At the r2SCAN meta-GGA level, NbWO5(ClO2) (P-1) shows a clamped-ion dielectric permittivity ε(∞) of 4.55.

According to r²SCAN+U+rVV10, Na2VBr2Cl2 (Cmmm) has an average volume per atom of 24.6 Å^3/atom.

At the r²SCAN+rVV10 level, TlSnF3 (P4/nmm) shows a min. optical phonon freq. (Γ point) of 21 1/cm and a maximum zone-center phonon frequency with LO-TO splitting of 434 1/cm.

At the PET-OMAD, anharmonic (SCPH) (on a structure that the potential relaxed and DFT didn't) level, Na3AuTe (P4/nmm) (temperature: 300) shows a MLIP-based SCPH lowest static phonon frequency of the superlattice at room temperature of -4 1/cm, a static frequency of the softest cell-doubling mode at room temperature (SCPH, machine-learned potential) of 2 1/cm, a SCPH anharmonicity score at room temperature computed with a machine-learned interatomic potential of 0.50, a MLIP-based SCPH lattice vibrational free energy at room temperature of -65.7 meV/atom and a dynamical stabilization temperature (SCPH, machine-learned potential) of 330 K.

According to phonons alone in r²SCAN, at 300 K, Rb2InSn3O8 (R-3m) has an electron MFP at room temperature from r²SCAN of 13.1 nm.

At the HSE06 hybrid DFT level, Ba3MgGeN4 (Pnna) shows a calculated band gap of 2.38 eV.

According to LAK, CuTaBr3Cl3 (R3) has a calculated LAK meta-GGA bandgap Eg of 1.12 eV.

At the r²SCAN+rVV10 level, marcasite-type RuP2 (Pnnm) shows an E_form of -0.70 eV atom⁻¹.

At the r2SCAN meta-GGA level, KN3 (C2/m) (remark: without LO-TO splitting) shows a highest-frequency Γ mode without LO–TO splitting of 2148 1/cm. In the lab, KN3 (I4/mcm) shows a highest zone-centre phonon of 2030 cm⁻¹ (powder, IR spectroscopy).

According to r²SCAN+rVV10, NbMoO5Cl (Pm) (remark: without LO-TO splitting) has a highest-frequency Γ mode without LO–TO splitting of 1028 1/cm.

At the GGA-PBEsol level, Na2LiBiO4 (P2/m) shows an average volume per atom of 12.0 Å^3/atom.

At the r²SCAN+D4 level, ZrGeTe4 (Cmc21) shows a minimum VB1–VB2 splitting over states near the VBM of 0.14 eV, a lowest hole effective mass in any crystal direction of 0.32 mₑ, a mh* along the heaviest direction of 0.86 mₑ, a splitting between the top two valence bands at the VBM of 0.24 eV, a mean effective mass m* of the heavier charge carrier of 0.51 mₑ and a contrast between the preferred directions of electrons and holes of 3.6.

According to HSE06 with spin-orbit coupling, Pb3Bi2O3 (P21/m) has a HSE06 band gap including spin–orbit coupling of 0.43 eV and a HSE06 topological band gap of 0.43 eV.

According to an independent-particle absorption spectrum (r²SCAN, shifted to HSE06's gap), BeInGaF4 (Pnma) has a double refraction for 589 nm light of 0.342, a n(589 nm) of 2.04 and a calculated blueshift of the optical absorption onset from the electronic band gap of 0.28 eV.

At the r2SCAN meta-GGA level, ZrTiNi (Imma) shows an E_form of -0.26 eV atom⁻¹.

According to the Bethe-Salpeter equation (on r²SCAN's bands), Na6HSe2F (Fm-3m) has a lowest singlet exciton binding energy from the Bethe–Salpeter equation of 0.868 eV, a first bright exciton energy above S1 of 0.000 meV, an energy of the first non-dark singlet exciton relative to the lowest singlet of 0.000 meV, a total oscillator strength per unit volume of the lowest-energy bright exciton of 13.02 per nm³, an oscillator strength of the first bright exciton along its strongest polarization direction of 13.0 per nm³ and an exciton singlet–triplet splitting of 228.5 meV.